DFT results

Calculations on orthorhombic Li₁₂As₂BiP (Imm2) with vdW-DF yield a mean atomic volume of 17.7 A^3/atom.
With rMS-RPBEl, we obtain for MnP-type PdSi (Pnma) a mean atomic volume of 14.7 A^3/atom. When it is measured, the volume is 14.51 Å³/atom (diffraction).
Calculations on Mn4Ni3Pd (I4/mmm) with DFT (PBEsol) yield a mean atomic volume of 12.6 A^3/atom.
With PET-OMat-S (machine-learned potential), we obtain for monoclinic Mn₂Pd₆Ag (C2/m) (remark: not the ground state) a mean atomic volume of 15.5 A^3/atom.
Calculations on orthorhombic Fe₃Ga (Cmcm) with PET-OMat-S (machine-learned potential) yield a mean atomic volume of 12.2 A^3/atom. Measurements on Fe3Ga (Pm-3m) find a volume of 12.45 Å³/atom (diffraction).
Calculations on rhombohedral Rb₄ZnP₂ (R-3m) with PET-MAD-S 1.6 (machine-learned potential) yield a mean atomic volume of 38.3 A^3/atom.
Calculations on perovskite YbCoO₃ with DFT (PBEsol) yield a mean atomic volume of 9.7 A^3/atom. As measured, YbCoO3 (Pnma) has a volume of 10.06 Å³/atom (diffraction).
Calculations on Ti2Co3NiSi2Ge2 (C2) with HSE06 hybrid DFT yield a mean atomic volume of 13.0 A^3/atom.
Calculations on rhombohedral zirconium disulfide (R-3m) with r²SCAN+D3(BJ)-ATM yield a mean atomic volume of 23.5 A^3/atom.
With DFT (PBEsol), we obtain for orthorhombic MgZn₆Ga₂ (Immm) a mean atomic volume of 16.0 A^3/atom.
Calculations on monoclinic PtNi₂ (C2/m) with PET-OMat-S (machine-learned potential) yield a mean atomic volume of 12.5 A^3/atom.
Calculations on rhombohedral Mg₂Zn₃Se₄Te (R3m) with r2SCAN meta-GGA yield a mean atomic volume of 25.4 A^3/atom.
Calculations on HfNbS2Te2 (Cm) with r²SCAN+D3(BJ) yield a mean atomic volume of 24.8 A^3/atom.
Calculations on monoclinic Pt₅Ag₆ (C2/m) with r2SCAN meta-GGA yield a mean atomic volume of 16.2 A^3/atom.
With PET-MAD-S 1.6 (machine-learned potential), we obtain for Ti5WZn2 (I4/mmm) a mean atomic volume of 15.9 A^3/atom.
Calculations on monoclinic RuRhFe₂P₄ (Pm) with r2SCAN meta-GGA yield a mean atomic volume of 12.4 A^3/atom.